Simulation summary

Crystal  Space group  System  Functional  Result  lab value
C1 Mg6 N1 Zn2  No. 123  (100) plane strained biaxially by +1.6%  PET-OMat-S (machine-learned potential)  cell volume per atom 16.8 A^3/atom  -
S5 Se1 Sn3  No. 156  (0001) plane strained biaxially by -0.75%  PET-OMAD-S+D3(BJ) (machine-learned potential)  ΔE vs. the undeformed cell 1.070 meV per atom; average of the two in-plane principal stresses (tension taken as positive) -1.086 GPa  -
Al₂Cu intermetallic  No. 164  (0001) plane strained biaxially by +2.4%  EAM (force field)  cell volume per atom 14.3 A^3/atom  unstrained Al2Cu (I4/mcm): volume = 14.96 Å³/atom (diffraction)
c-BP  -  -  PBE  K0 162 GPa  bulk modulus = 165 GPa (cubic)
ordered In₀.₅Ga₀.₅As₀.₇₅Sb₀.₂₅  No. 160  -  SevenNet-l3i5 (machine-learned potential)  C44 17.51 GPa; Voigt-Reuss-Hill Poisson ratio ν_VRH 0.314; empirically estimated Vickers hardness 3.003 GPa; longitudinal sound velocity vl (polycrystalline) 3.738 km/s; polycrystalline shear wave velocity 1.948 km/s; elastic Debye temperature θD 212.8 K  -
TiTa2NbC4  C2/m  -  PET-MAD-S 1.6 (machine-learned potential)  formation energy -0.84 eV per atom  -
OsRu3B8  Amm2  -  LDA  average DOS within approximately ±0.4 eV of the Fermi level 0.235 states/eV per atom  -
wurtzite CdS  No. 186  at 3 gigapascals  GW (G₀W₀@PBE)  calculated Eg 2.04 eV  CdS (hexagonal, P63mc) at ambient pressure: band gap = 2.42 eV
Ge2 S5 Sb1 Sc1  No. 156  -  rev-vdW-DF2  mass density 4.079 g/cm³; mean nearest-neighbour (NN) spacing 2.629 Å; length of lattice vector a 3.808 Å; unit-cell edge length c 15.30 Å; mean radius of the first coordination shell around the sulfur site 2.705 Å  -
SiO2  P212121  -1.5% biaxial strain in the (100) plane  PBE  ΔE vs. the undeformed cell 1.466 meV per atom; average of the two in-plane principal stresses (tension taken as positive) -0.917 GPa  -
tantalum niobium silicide (Ta₂NbSi₆)  No. 21  (001) plane strained biaxially by +2.4%  PBE  largest Nb–ligand distance in the first coordination shell 2.913 Å; strain component in the direction normal to (001) -0.776 %  -
indium bromide (InBr)  No. 221  -  HSE06  calculated Eg^dir 1.671 eV  InBr (Cmcm): smallest direct gap = 2.33 eV (2 K, polarised reflection)
titanium tantalum oxide (TiTaO₄)  No. 115  -  PBE  average DOS within approximately ±0.2 eV of the Fermi level 0.706 states/eV per atom; spin polarisation near the Fermi level 82.49 %; maximum spin magnetic moment on a single atom 0.675 Bohr magnetons  -
tin oxide (SnO₂)  No. 152  -  PBEsol  cell volume per atom 16.5 A^3/atom  SnO2 (P42/mnm): volume = 11.91 Å³/atom (diffraction)
hcp Hf  No. 194  -  PBEsol  average DOS within approximately ±0.2 eV of the Fermi level 0.795 states/eV per atom; ⟨vF⟩ 3.948 10⁵ m/s; directionally averaged bare plasma frequency 4.249 eV; ħω_p,ab 4.162 eV; Drude plasma frequency for light polarized along c 4.418 eV; ρ × λ (directional average) 13.64 10⁻¹⁶ Ω m²  -
ordered MoSe₀.₅Te₁.₅  -  two-dimensional crystal, uniaxial ε = -1% along the shortest lattice translation  PET-OMAD-S (machine-learned potential)  ΔE vs. the undeformed cell 0.890 meV per atom; σ2D (uniaxial, tensile positive) -0.876 N/m  -